Computed values

| formula | space group | functional | result | experiment |
|---|---|---|---|---|
| NaNb₃O₆ | C2/m | r²SCAN | D_calc 4.74 g/cm3; decomposition energy (negative if stable) 241 meV per atom; E_coh 6.21 eV per atom | - |
| SrSi2 | P4332 | HSE | calculated E_gap 0.05 eV | band gap 0.04 eV (polycrystal, electrical transport) |
| Hf2ZrBeN | Cmcm | r²SCAN | D_calc 10.02 g/cm3; decomposition energy (negative if stable) 4 meV per atom; E_coh 6.31 eV per atom; Fermi-level density of states 0.69 per eV per atom | - |
| Co3(HPO4)(PO4)(OH)2 | P1 | r²SCAN+U | cell volume per atom 9.9 Å³ per atom | - |
| NiScF₆ | R3̄ | r²SCAN+U | D_calc 3.48 g/cm3; decomposition energy (negative if stable) 31 meV per atom | - |
| Mg₂Rh₅H₁₁ | I4̄m2 | r²SCAN | D_calc 6.06 g/cm3; E_coh 3.27 eV per atom; Fermi-level density of states 0.245 per eV per atom | - |
| Be2As2O7 | Imm2 | r²SCAN+rVV10 | cell volume per atom 11.1 Å³ per atom | - |
| Cs2ReI6 | Fm-3m | r²SCAN | calculated minimum vertical gap between the valence and conduction bands 1.51 eV | - |
| SrTa4O11 | P6322 | HSE | ΔH_f -3.06 eV per atom | - |
| RbSb | P3121 | r²SCAN+rVV10 | net spin moment 0.00 Bohr magnetons per atom | - |
| CsAuHg | Cmcm | r²SCAN+rVV10 | ΔH_f -0.20 eV per atom | - |
| K2SnP2 | Ibam | GGA-PBE | D_calc 2.66 g/cm3; decomposition energy (negative if stable) 30 meV per atom; E_coh 2.75 eV per atom | - |